DFT results

BaSrHgGe in F-43m was studied in HSE06 hybrid DFT, where its computed band gap equals 0.15 eV. Within HSE06 hybrid DFT, Hf1 O4 Si1 in I41/amd (+0.5% biaxial strain parallel to (001)) is found to have an a-axis lattice constant of 6.592 angstrom, a c of 5.929 angstrom, a calculated density of 6.975 g/cm³, a nearest-neighbor distance averaged over all atoms of 1.706 angstrom, a minimum distance from Hf to its nearest neighbors of 2.121 angstrom and a maximum first-shell Hf–neighbour separation r_max of 2.245 angstrom. As measured, unstrained Hf1 O4 Si1 (hafnon (zircon type), I41/amd) has a = 6.572, c = 5.963 Å (synthetic). As measured, unstrained Hf1 O4 Si1 (hafnon, I41/amd) has a density of 6.976 g/cm³ (X-ray). Cu1 Ni4 Sc1 in F-43m was studied in SevenNet-l3i5 (machine-learned potential), where its longitudinal wave speed cL in a polycrystal equals 6.279 km s⁻¹, its vt (polycrystal) equals 3.168 km s⁻¹ and its θD from the mean sound velocity equals 454.8 K. K1 Nb1 O3 in P4mm ([110], [001] shear strain component = +3.6%) was studied in evGW@r²SCAN, where its computed band gap equals 4.09 eV. Within r2SCAN meta-GGA, Co1 Ta2 in I4/mcm (+3% strain along the [110] axis, no transverse cell relaxation) (remark: doubtful: the average over energy may be far from the value at the Fermi level itself, and can even change the other way) is found to have a density of states within about 0.2 eV of the Fermi energy of 0.869 states/eV per atom. MnAl in Pm-3m was studied in WC, where its atomic volume equals 12.4 Å³/atom. Within HISS, cubic BaZrO3 in Pm-3m is found to have a computed band gap of 5.55 eV. In the lab, it shows a band gap of 5.0 eV (perovskite, powder, optical spectroscopy). Fe2 Na2 O1 Se2 in I4/mmm (uudd state) was studied in DFT-LDA (remark: doubtful), where its total energy with respect to the ferromagnetically initialised state equals -3.339 meV per Fe atom. Cd1 Mg1 O4 Zn2 in R3m (+3% biaxial strain parallel to (11-20)) was studied in SCAN, where its computed smallest valence-to-conduction band gap at the same k-point equals 0.596 eV. Within DFT (PBEsol), Mo1 Sn2 in Fddd is found to have a density of states within about 0.4 eV of the Fermi energy of 0.517 states/eV per atom, a G_VRH of 71.60 GPa, an isotropic Young's modulus in the Voigt–Reuss–Hill (VRH) scheme of 181.5 GPa, a νH of 0.268, a longitudinal wave speed cL in a polycrystal of 4.993 km s⁻¹ and a vt (polycrystal) of 2.813 km s⁻¹. Al1 Ni5 in Cmmm was studied in HSE06 hybrid DFT, where its density of states within about 0.2 eV of the Fermi energy equals 0.236 states/eV per atom, its spin polarisation of the electronic states near the Fermi level equals -9.80 % and its maximum spin magnetic moment on a single atom equals 0.797 μB. Within HSE06 hybrid DFT, a sheet of ordered W0.5Mo0.5S2 is found to have an electron affinity (EA) of 4.05 eV. Within HSE06+D3(BJ), Bi2 Se1 in P-3m1 ([11-20], [1-100] shear strain component = +2.25%) is found to have a computed band gap of 0.00 eV. Within r2SCAN meta-GGA, C1 Fe2 V1 in Pna21 (-2.25% strain along the [100] axis, no transverse cell relaxation) (remark: doubtful) is found to have a density of states within about 0.4 eV of the Fermi energy of 0.624 states/eV per atom, a spin polarisation of the electronic states near the Fermi level of -31.72 %, a maximum spin magnetic moment on a single atom of 2.259 μB, an E_strain of 5.116 meV/atom and a uniaxial normal stress (compression negative) of -7.144 GPa. Within WC, CrB-type NbB in Cmcm is found to have an atomic volume of 11.3 Å³/atom. Experiment gives it a volume of 11.39 Å³/atom (diffraction). Cd1 In4 La4 Li3 Mg4 in P-43m was studied in PET-OMat-S (machine-learned potential), where its G_VRH equals 21.03 GPa, its isotropic Young's modulus in the Voigt–Reuss–Hill (VRH) scheme equals 54.10 GPa, its second-order elastic constant C11 equals 64.57 GPa, its second-order elastic constant C12 equals 30.99 GPa, its second-order elastic constant C44 equals 24.45 GPa and its νH equals 0.286. Within PET-OMat-S (machine-learned potential), C4 Hf1 Si3 in Amm2 (Imm2 ordering, 42% unlike pairs) is found to have an energy relative to the ordered Amm2 structure of -0.793 meV/atom. trirutile-type MgTa2O6 (-3% biaxial strain parallel to (001)) was studied in SCAN+rVV10, where its directional harmonic mean hole mass ⟨1/mh*⟩⁻¹ equals 1.748 mₑ. P2 Pb1 Pd7 in I4/mmm (-2.4% biaxial strain parallel to (001)) was studied in DFT (PBEsol), where its atomic volume equals 15.2 Å³/atom. Cu2HgZrS2Te2 in C2 (-0.75% uniaxial strain along [001]) was studied in r2SCAN meta-GGA, where its E_strain equals 0.144 meV/atom and its uniaxial normal stress (compression negative) equals -0.190 GPa. spinel Ni3S4 (under an applied pressure of 8 GPa) was studied in DFT (PBEsol), where its density of states within about 0.4 eV of the Fermi energy equals 0.586 states/eV per atom. Cd2 Hg6 Sr1 in Immm was studied in r2SCAN meta-GGA, where its density of states within about 0.2 eV of the Fermi energy equals 0.337 states/eV per atom. Within DFT-LDA, Heusler MnPd2Sn is found to have an atomic volume of 15.3 Å³/atom. Experiment gives MnPd2Sn (Fm-3m) a volume of 16.25 Å³/atom (diffraction). Al4 Br1 Cl1 I2 Se4 in P1 was studied in vdW-DF2 (remark: doubtful), where its conduction-band effective mass equals 0.42 mₑ.